DFT results

ScPd6Te (P4/mmm) by PET-OMat-S (machine-learned potential) (remark: without LO-TO splitting) => maximum zone-center phonon frequency (no LO-TO splitting) 204 1/cm
RbGeCl3 (Cmcm, No. 63) by PET-MAD-S 1.6 (machine-learned potential) (remark: without LO-TO splitting) => maximum zone-center phonon frequency (no LO-TO splitting) 225 1/cm
Sn2LuLa2 (Immm, No. 71) by PBEsol (remark: without LO-TO splitting) => maximum zone-center phonon frequency (no LO-TO splitting) 163 1/cm
In9CuNi5 (P31m, No. 157) by PET-OMat-S (machine-learned potential) (remark: without LO-TO splitting) => maximum zone-center phonon frequency (no LO-TO splitting) 213 1/cm
C13H10P4O5 (C2, No. 5) by rVV10 (remark: without LO-TO splitting) => maximum zone-center phonon frequency (no LO-TO splitting) 3137 1/cm
Mg7P3 (P63mc) by PET-OMat-S (machine-learned potential) (remark: without LO-TO splitting) => maximum zone-center phonon frequency (no LO-TO splitting) 326 1/cm
Ca4As2BrI (R-3m, No. 166) by PBEsol (remark: without LO-TO splitting) => maximum zone-center phonon frequency (no LO-TO splitting) 234 1/cm
BiSbSeTe2 (R3m) by rVV10 (remark: without LO-TO splitting) => maximum zone-center phonon frequency (no LO-TO splitting) 163 1/cm
Sn2Zn2SrBa (P-3m1, No. 164) by MACE-MPA-0 (machine-learned potential) (remark: without LO-TO splitting) => maximum zone-center phonon frequency (no LO-TO splitting) 166 1/cm
RuFe2Cr (I4/mmm, No. 139) by PBEsol (remark: doubtful; without LO-TO splitting) => maximum zone-center phonon frequency (no LO-TO splitting) 248 1/cm
rhombohedral S (R-3, No. 148), at 1 GPa by LDA (remark: without LO-TO splitting) => maximum zone-center phonon frequency (no LO-TO splitting) 422 1/cm; vs experiment: S (R-3) at ambient pressure: highest zone-centre phonon = 471 cm⁻¹ (183 K, Raman)
Ga2Hf3 (P4/mbm, No. 127) by PBEsol (remark: without LO-TO splitting) => maximum zone-center phonon frequency (no LO-TO splitting) 254 1/cm